compound, space group, system, functional, remark, result, measured
Al₂Ni₃Ti₃, "Pm, monoclinic", +1% biaxial strain in the (001) plane, r2SCAN+rVV10, -, average DOS within approximately ±0.2 eV of the Fermi level 0.856 states/eV per atom, -
AsSbSeTe2, Imm2, -, PBE+D3, -, average DOS within approximately ±0.2 eV of the Fermi level 0.548 states/eV per atom, -
SiSn, "P3̄m1, trigonal", -, RPBE, doubtful, average DOS within approximately ±0.2 eV of the Fermi level 0.305 states/eV per atom, -
WFe₇, "Im3̄m, cubic", -, WC, -, average DOS within approximately ±0.2 eV of the Fermi level 0.602 states/eV per atom; spin polarisation in the vicinity of the Fermi level 8.86 %; maximum local spin moment 2.412 μ_B, -
FeCoNi2, Pmma, -, DFT (PBE), -, average DOS within approximately ±0.2 eV of the Fermi level 0.688 states/eV per atom; spin polarisation in the vicinity of the Fermi level -52.14 %; maximum local spin moment 2.711 μ_B, -
W₃Ti, "C2/m, monoclinic", -, DFT (PBEsol), -, average DOS within approximately ±0.2 eV of the Fermi level 0.681 states/eV per atom, -
hcp elemental lithium, "P6₃/mmc, hexagonal", -, DFT (LDA), -, average DOS within approximately ±0.2 eV of the Fermi level 0.483 states/eV per atom, -
Fe₂RuBiO₆, "R3, rhombohedral", -, DFT (PBE), -, average DOS within approximately ±0.2 eV of the Fermi level 0.500 states/eV per atom; spin polarisation in the vicinity of the Fermi level -90.92 %; maximum local spin moment 3.678 μ_B, -
NiAs-type titanium(II) telluride, -, -, DFT (r2SCAN), -, average DOS within approximately ±0.2 eV of the Fermi level 0.674 states/eV per atom, -
Pb₄AuCo, "I422, tetragonal", -, DFT (PBE), -, average DOS within approximately ±0.2 eV of the Fermi level 0.811 states/eV per atom; spin polarisation in the vicinity of the Fermi level -43.57 %; maximum local spin moment 1.429 μ_B, -
BaPbZrNbO6, F-43m, -, DFT (r2SCAN), -, average DOS within approximately ±0.2 eV of the Fermi level 0.317 states/eV per atom, -
Ti2VCN2, P-3m1, -, DFT (PBEsol), doubtful, average DOS within approximately ±0.2 eV of the Fermi level 0.470 states/eV per atom, -
Cd₂Mg, "C2/m, monoclinic", "+2% biaxial strain in the (001) plane, other dimensions held", DFT (PBEsol), -, average DOS within approximately ±0.2 eV of the Fermi level 0.298 states/eV per atom; total energy per atom referenced to zero strain 4.973 meV/atom; direction-averaged in-plane stress σip (positive for tension) 2.139 GPa, -
CuCaSi, "P6̄2m, hexagonal", -, DFT (PBE), -, average DOS within approximately ±0.2 eV of the Fermi level 0.506 states/eV per atom, -
Hf₄C₃N, "Pm3̄m, cubic", +2.4% biaxial strain in the (001) plane, WC, -, average DOS within approximately ±0.2 eV of the Fermi level 0.187 states/eV per atom, -
fcc aluminium, -, -, DFT (PBEsol), -, average DOS within approximately ±0.2 eV of the Fermi level 0.391 states/eV per atom; average Fermi velocity 14.95 10⁵ m/s; shear modulus (VRH average) 34.63 GPa; VRH-averaged elastic modulus E 91.22 GPa; elastic stiffness constant C11 122.0 GPa; elastic stiffness constant C12 63.51 GPa, "shear modulus 27 GPa (291 K), Young's modulus 72 GPa (pure, soft), C11 107 GPa (face-centred cubic, literature experiment), C12 62.2 GPa (cubic, single crystal)"